Simulation summary

Compound; Symmetry; System; Method; Remark; Result; experiment
Zr-Co-Ni-Pt compound Zr8Co2NiPt; P422, tetragonal; -; DFT-PBEsol; -; calculated band gap Eg 0.00 eV; -
aluminum nitride (AlN); P42/mnm, tetragonal; +3% uniaxial strain along [110], other dimensions held; hybrid DFT (HSE06); -; calculated smallest valence-to-conduction band gap at the same k-point 5.035 eV; AlN (F-43m): smallest direct gap 5.93 eV (film, spectroscopic ellipsometry)
monoclinic NO2; P21/c; at 6 GPa; rVV10; -; volume 10.3 Å^3/atom; NO2 (P21/c) at ambient pressure: volume 13.54 Å³/atom (228 K, diffraction)
PSeYZr; R3m, rhombohedral; -; PET-MAD-S 1.6 (machine-learned potential); without LO-TO splitting; highest Γ-point phonon frequency 354 cm⁻¹; -
strontium silver oxide (SrAgO2); P4/mmm, tetragonal; -; DFT (LDA); -; volume 14.0 Å^3/atom; -
lanthanum lutetium niobium sulfide (LaLuNb2S8); I-4, tetragonal; -; r2SCAN+D3(BJ)-ATM; doubtful: it includes the strain energy of another functional's geometry; E_mix (ref. LaNbS4 and LuNbS4, both I41/a) 10.35 meV/atom; -
Sc3Ag2Zn; P4/mmm; -; DFT (r2SCAN); -; formation enthalpy -0.33 eV/atom; -
Sr-Hf-Pd compound SrHfPd2; P4/mmm, tetragonal; -; hybrid DFT (HSE06); -; formation enthalpy -0.71 eV/atom; -